Calculated properties

compound & space group & case & theory & remark & highest zone-center phonon frequency [cm-1] & experimental value \\
\hline
Cu$_3$ZrS$_4$ & P-43m & - & PET-OMat-S (machine-learned potential) & without LO-TO splitting & 405 & - \\
C$_3$H$_3$N$_3$S$_3$ & P-1 & - & r²SCAN+D3(BJ) & without LO-TO splitting & 3364 & - \\
C$_3$H$_5$As$_3$O$_8$ & Cmc2$_1$ & - & SevenNet-l3i5+D3(BJ) (machine-learned potential) & without LO-TO splitting & 3087 & - \\
AuRbSe & Cmcm & - & DFT (PBEsol) & without LO-TO splitting & 236 & - \\
Ni$_2$PdPtCr$_2$ & P4/mmm & - & DFT (PBEsol) & not the ground state; doubtful; without LO-TO splitting & 308 & - \\
TiSnPt2S8 & P2/m & - & rVV10 & without LO-TO splitting & 331 & - \\
rhombohedral S & - & pressure: 0.5 GPa & rev-vdW-DF2 & without LO-TO splitting & 437 & S (R-3) at ambient pressure: highest zone-centre phonon 471 cm⁻¹ (183 K, Raman) \\
Fe6N & P-31m & - & SevenNet-l3i5 (machine-learned potential) & without LO-TO splitting & 522 & - \\
ordered Rb$_{1.5}$Na$_{0.5}$S & P-4m2 & - & PET-OMat-S (machine-learned potential) & without LO-TO splitting & 178 & - \\
In$_2$AuSc$_3$ & P4/mmm & - & SOGGA & without LO-TO splitting & 223 & - \\
NpO$_2$F$_2$ & R-3m & - & BEEF-vdW & without LO-TO splitting & 967 & - \\
NbYS$_4$ & I4$_1$/a & - & MACE-MPA-0+D3(BJ) (machine-learned potential) & without LO-TO splitting & 361 & - \\
TiPd2Co & P4/mmm & - & DFT (PBEsol) & without LO-TO splitting & 237 & - \\
InSc$_4$YN$_6$ & P2/m & - & PET-MAD-S 1.6 (machine-learned potential) & without LO-TO splitting & 642 & - \\
LiNbIrAl & F-43m & - & DFT-LDA & without LO-TO splitting & 463 & - \\
Sn$_3$Ag$_2$Ni$_2$ & Amm2 & - & r2SCAN meta-GGA & without LO-TO splitting & 204 & - \\
Sn$_3$BaS$_4$ & Cmmm & - & AM05 & without LO-TO splitting & 251 & - \\
CuPd$_2$Zr & I4/mmm & - & EAM (force field) & doubtful: it relaxed to a cell whose proportions differ from the given one's by over 8%; without LO-TO splitting & 227 & - \\
Pt$_3$Pd$_3$W$_2$ & C222 & - & DFT (PBEsol) & without LO-TO splitting & 232 & - \\
ordered Sr$_{0.5}$Ca$_{0.5}$AuAl & P-3m1 & - & PET-OMat-S (machine-learned potential) & without LO-TO splitting & 255 & - \\
CrNb$_3$Hf$_2$N$_6$ & P3m1 & - & MACE-MPA-0 (machine-learned potential) & without LO-TO splitting & 487 & - \\
Mo$_2$WV$_2$ & R-3m & - & DFT (PBEsol) & without LO-TO splitting & 281 & - \\
ordered PbSe$_{0.8}$Te$_{0.2}$ & P-3m1 & - & PET-OMat-S (machine-learned potential) & without LO-TO splitting & 128 & - \\
C$_{28}$H$_{20}$N$_2$O$_2$S$_2$ & P2$_1$/c & pressure: 2 GPa & PET-MAD-S 1.6+D3(BJ) (machine-learned potential) & without LO-TO splitting & 3256 & - \\
C$_{12}$H$_{16}$ZnN$_2$S$_8$ & C2/m & - & r²SCAN+D3(BJ) & without LO-TO splitting & 3196 & - \\
Hf6CdBi2 & P-62m & - & DFT (PBEsol) & without LO-TO splitting & 214 & - \\
Mn$_2$WGe & P4/mmm & - & DFT (PBEsol) & without LO-TO splitting & 315 & - \\
TiNbCo2Si4 & P-4m2 & - & DFT (PBEsol) & without LO-TO splitting & 453 & - \\
Cd3HgSSe3 & Pm & - & DFT (PBEsol) & without LO-TO splitting & 260 & - \\
Fe$_7$Ti$_6$ & R-3m & - & MACE-MPA-0 (machine-learned potential) & without LO-TO splitting & 316 & - \\
MgCoNi2B & P4/mmm & - & PET-OMat-S (machine-learned potential) & without LO-TO splitting & 668 & - \\
V$_2$U & Fd-3m & [001] axis strained uniaxially by +4.5% & r2SCAN meta-GGA & without LO-TO splitting & 318 & - \\